Computed values

We ran SCAN on rock-salt TiN (Fm-3m) and found that its atomic volume is 9 Å3/atom. Measurements on TiN (Fm-3m) find a volume of 9.49 Å³/atom (diffraction). When rock-salt NbC (Fm-3m) is calculated with PET-OMat-S (machine-learned potential), the atomic volume is 11 Å3/atom. When it is measured, the volume is 11.16 Å³/atom (diffraction). When RuSe2 (Pa-3) is calculated with DFT-PBE, the atomic volume is 18 Å3/atom. Experiment gives it a volume of 17.42 Å³/atom (diffraction). We ran DFT-PBEsol on cubic cadmium selenide (F-43m, no. 216) and found that its atomic volume is 28 Å3/atom. In experiments on CdSe (P63mc), the volume is 28.05 Å³/atom (diffraction).